diamond-cubic Ge (space group Fd-3m), at 3 GPa by DFT-PBEsol -> bulk modulus 82 GPa [experiment: Ge (Fd-3m) at ambient pressure: bulk modulus = 75.2 GPa (single crystal, 298 K, from single-crystal stiffnesses)]
Zn2STe (space group P-4m2), biaxially strained by +1.2% in the (001) plane by HSE06@PBE -> calculated band gap 1.85 eV [experiment: unstrained ZnS0.5Te0.5 (alloy): band gap = 2.36 eV]
B2NAs (space group P-4m2), biaxially strained by -2% in the (001) plane by r2SCAN+rVV10 -> volume 9.2 Å³ per atom
zinc-blende aluminum phosphide (space group F-43m) by DFT-PBEsol -> Poisson's ratio (Hill average) 0.275, longitudinal speed of sound in a polycrystal 7.936 km/s, transverse speed of sound in a polycrystal 4.421 km/s, elastic Debye temperature 536.1 K [experiment: Debye temperature = 687 K (300 K)]
B3 aluminum antimonide, under 1 GPa pressure by DFT-PBEsol -> bulk modulus 58 GPa [experiment: AlSb (F-43m) at ambient pressure: bulk modulus = 56 GPa]
Cd2CaP2 (space group P-3m1) by DFT-PBEsol (remark: without LO-TO splitting) -> highest zone-center phonon frequency 253 cm⁻¹
AlGaSb2 (space group P-4m2), under 4 GPa pressure by DFT-PBEsol -> lattice constant a 4.253 Å, lattice constant c 6.000 Å, density 5.205 g/cm³, mean distance to the nearest neighbour 2.599 Å, shortest distance from Ga to its first shell of neighbours 2.596 Å, longest distance from Ga to its first shell of neighbours 2.596 Å
InYN2 (space group P-4m2) by DFT (LDA) -> hole mass (harmonic mean over directions) 0.952 m_e
MgZnAl4O8 (space group F-43m) by DFT-PBE -> mean electron effective mass 0.36 electron masses
MoW4 (space group R-3m) by PET-OMAD-S (machine-learned potential) -> volume 15.6 Å³ per atom
α-AuTi by PET-OMat-S (machine-learned potential) -> formation energy -0.45 eV per atom
Ga2IrLi (space group Fm-3m), under 3 GPa pressure by DFT-PBEsol -> volume 13.3 Å³ per atom [experiment: Ga2IrLi (Fm-3m) at ambient pressure: volume = 13.53 Å³/atom (diffraction)]
Zr2N2S (space group P-3m1) by r2SCAN+rVV10 -> formation energy -2.09 eV per atom
B1 sodium bromide, biaxially strained by -1% in the (110) plane by hybrid DFT (HSE06) -> calculated smallest direct gap 5.278 eV [experiment: unstrained NaBr (Fm-3m): band gap = 7.1 eV]
Al2CuAu (space group P2/m) by DFT (r2SCAN) -> density of states within about 0.2 eV of the Fermi level 0.288 states/eV per atom, mean Fermi velocity 9.512 10⁵ m/s
InBP2 (space group R-3m) by MACE-MPA-0 (machine-learned potential) -> bulk modulus 67 GPa